Calculated properties

According to DFT (PBE), the (001) surface of MnGaGe (P4/nmm) (5.9 Å film) has a workfunction of 4.73 eV. According to DFT (PBEsol), rhombohedral ordered Ba0.5Sr0.5HfPt2Bi2 (R3m) (remark: doubtful: the cell and its end members may not have kept one structure) has a ΔH_mix relative to SrHfPt2Bi2 (R3m) and BaHfPt2Bi2 (R3m) of -0.162 meV/atom. At the PBE+D3(BJ) level, an ultrathin sheet of rhombohedral ordered In0.5Ga0.5Se0.5Te0.5 (R3m) (3L) (remark: doubtful) shows a CBM depth below vacuum of 4.56 eV. At the DFT (PBEsol) level, the (010) surface of TiSiO4 (Cmmm) (9.4 Å film) shows an IP of 7.38 eV. At the DFT (PBE) level, neutral antisite indium on the gallium sublattice (InGa) in rhombohedral ordered In0.5Ga0.25Al0.25Sb (R3m) (32-atom cell, chemical potentials of the pure elements) (remark: doubtful: it includes the strain energy of another functional's geometry) shows an E_form of 0.18 eV. At the DFT (PBE) level, a palladium atom occupying a cobalt lattice site (PdCo) in tetragonal Fe3Co (P4/mmm) (Pd doping level: 12.5%) shows a density of states within about 0.4 eV of the Fermi energy of 0.619 states/eV per atom, a degree of spin polarisation around E_F of -24.99 %, a net spin magnetic moment per cell of 75.07 μB and a largest on-site spin moment of 2.723 μB. According to HSE06@PBE, the (100) surface plane of tetragonal LaBiOSe2 (P4/nmm) (thickness t = 8.2 Å) has a calculated smallest valence-to-conduction band gap at the same k-point of 1.519 eV. According to PBE+D3(BJ), an ultrathin sheet of monoclinic InSe (1L) has an energy of cleavage of 0.46 J m-2. According to DFT (PBEsol), rhombohedral ScInAl2O6 (R3) has a unit-cell parameter a of 5.114 Å and a unit-cell edge length c of 13.29 Å. At the PBE+D3(BJ) level, a germanium atom occupying a gallium lattice site (GeGa) in rhombohedral ordered In0.5Ga0.5S (R3m) (sublattice concentration 1/7) shows a unit-cell parameter a of 3.747 Å, a unit-cell edge length c of 23.63 Å, an average of the 4 shortest interatomic distances from the doping site of 2.542 Å and a ΔV_atom/V_atom of 0.906 %. At the PW91 level, an iodine atom occupying a tellurium lattice site (ITe) (site 2 of 6) in a sheet of BiSb3Te6 (sublattice concentration 1/12) (remark: doubtful) shows a workfunction of 4.34 eV. According to r2SCAN meta-GGA, a gold atom occupying a magnesium lattice site (AuMg) in hexagonal LaMg2Al3 (P6/mmm) (sublattice concentration 1/12) has a density of states within about 0.4 eV of the Fermi energy of 0.443 states/eV per atom. According to PET-OMat-S (machine-learned potential), the (110) surface plane of B2 FeCo (thickness t = 5.9 Å) has a surface energy of 2.35 J m-2. According to r2SCAN meta-GGA, orthorhombic ordered PbTe0.25S0.5Se0.25 (Pmmm) has a volume of 29.6 Å³/atom. According to DFT-LDA, monoclinic Bi3SbSe2Te4 (Cm) (remark: doubtful: the gap is so narrow that the bands may be inverted) has a conduction-band effective mass of 0.10 m_e. According to DFT (PBEsol), the (11-20) surface of WRu (R-3m) (4.1 Å film) has a workfunction of 4.18 eV. At the DFT (PBEsol) level, MnWSi2 (Amm2) shows a heat of formation of -0.13 eV atom⁻¹. According to DFT (PBE), trigonal LuYO3 (P3m1) has a volume of 13.2 Å³/atom. At the PBEsol+U level, the (100) surface plane of β-CuAlO2 (thickness t = 10.4 Å) shows a calculated bandgap of 1.50 eV. At the DFT (PBEsol) level, the (001) surface plane of α-PbO2-type GeO2 (thickness t = 9.7 Å) shows a CBM depth below vacuum of 5.38 eV. According to HSE03, the (111) surface plane of cuprite Cu2O (thickness t = 7.3 Å) has an IP of 5.55 eV. Experiment gives the (111) surface of Cu2O (Pn-3m) an ionisation energy of 5.78 eV ((111) face, 90 K, 6 eV laser photoemission). According to DFT (PBEsol), an antimony atom occupying a selenium lattice site (SbSe) in a sheet of HfSSe (sublattice concentration 1/12) has a workfunction of 5.46 eV. According to DFT (PBEsol), monoclinic Zr3GeO8 (P2/m) has a conduction-band effective mass of 0.57 m_e. At the DFT (PBEsol) level, tetragonal ordered Ge0.5SiSn0.5C (I-4m2) shows a K_0 of 126 GPa.